C12F8N4S2 (C2/m) / r2SCAN+D3(BJ) / avg. 1NN shell distance (F site): 1.314 Å
Ag2AlGaO4 (R-3m, rhombohedral) / HSE06 / calculated Eg (direct): 3.860 eV / GH: 55.08 GPa / Hill-averaged Young's modulus: 148.5 GPa / C11: 277.4 GPa / C12: 90.75 GPa / C13: 71.66 GPa
NiMoO4 (nickel(II) molybdate) (Cmcm, orthorhombic), parallel (FM) spin order / r2SCAN / magnetization M: 0.33 μB/atom
CuBiSb (I4mm, tetragonal), at the lattice parameters of CuInSb / r2SCAN+SOC / DOS within ~0.2 eV of EF: 0.537 states/eV per atom
CoPdB2 (Pmc21), on the lattice of CoNiB2 / HSEsol / calculated energy band gap: 0.00 eV
Cs2TlRhF6 (Fm-3m, cubic) / DD-r2SCANH / calculated energy band gap: 6.41 eV
Au3Si (Pm-3m, cubic) / rev-vdW-DF2 / C44: 3.98 GPa / ν (Hill average): 0.480 / longitudinal wave speed cL in a polycrystal: 3.034 km s⁻¹ / transverse sound velocity vt of the polycrystalline aggregate: 0.593 km s⁻¹ / Debye temperature from elastic constants: 78.18 K
Y4Hf3 (I4/mmm), +1% biaxial strain in the (001) plane / PBEsol (remark: doubtful: the average over energy may be far from the value at the Fermi level itself, and can even change the other way) / DOS within ~0.2 eV of EF: 1.561 states/eV per atom
C6FI2N3O6 (C2, monoclinic), at 0.5 gigapascals / HISS / calculated energy band gap: 3.38 eV
Ga2Al3BN6 (R3, rhombohedral) / SCAN+rVV10 / electron effective mass: 0.28 mₑ
C2H8MgN2O4S2 (P21/c), at 4 GPa / HSE06+D3 / calculated Eg (direct): 5.345 eV
TaW3Ni2 (Cmmm, orthorhombic) / r2SCAN / compression modulus: 268 GPa
CSi7 (P-4m2), -1.5% uniaxial strain along [110] / MACE-MPA-0 (machine-learned potential) / strain energy per atom: 0.803 meV/atom / σ (uniaxial, tension positive): -0.958 GPa
Ti2MnRh2CuGa2 (P-4m2) / PBEsol / E_f: -0.61 eV atom⁻¹
Ti9O17 (P-1) / PBEsol / volume: 10.4 Å³/atom; vs lab value: volume = 10.45 Å³/atom (diffraction)
ordered SnSe0.5Te0.5, free-standing 2D crystal, in-plane εxx = εyy = -1% / HSE06 / CBM depth below vacuum: 3.24 eV
TiSn3SSe7 (Pm, monoclinic), (001) plane strained biaxially by -2.4%, remaining dimensions unchanged / LDA / DOS within ~0.4 eV of EF: 0.296 states/eV per atom
NiAuCuIn (F-43m, cubic) / HSE06 / calculated energy band gap: 0.00 eV
Pb5CdSn2Se8 (Cm, monoclinic) / LDA (remark: doubtful) / electron effective mass: 0.17 mₑ
Er3Y5Mn2Pt2 (I-4m2, tetragonal) / PBE / a: 9.536 Å / length of lattice vector c: 13.51 Å
Sr3As2 (tristrontium diarsenide) (R-3c, rhombohedral) / PBEsol / calculated density: 3.784 g/cm^3 / mean nearest-neighbour (NN) spacing: 3.053 Å / a: 7.825 Å / length of lattice vector c: 20.49 Å / minimum Sr–neighbor distance d_min: 3.053 Å
Ti4CdAu (Pmmn, orthorhombic) / PBEsol / a: 2.901 Å / lattice constant b: 12.12 Å / length of lattice vector c: 5.801 Å / calculated density: 8.156 g/cm^3 / mean nearest-neighbour (NN) spacing: 2.823 Å
C10Br8 (P21/c, monoclinic) / HSE06+D3 / calculated density: 3.064 g/cm^3 / mean nearest-neighbour (NN) spacing: 1.605 Å / a: 11.65 Å / lattice constant b: 6.438 Å / length of lattice vector c: 13.01 Å / ∠(a, c) of the conventional cell: 122.5 °
Cu3AsS3Se (Ama2) / r2SCAN-L (remark: doubtful: it includes the strain energy of another functional's geometry) / relative energy vs. Cm ordering: 3.184 meV/atom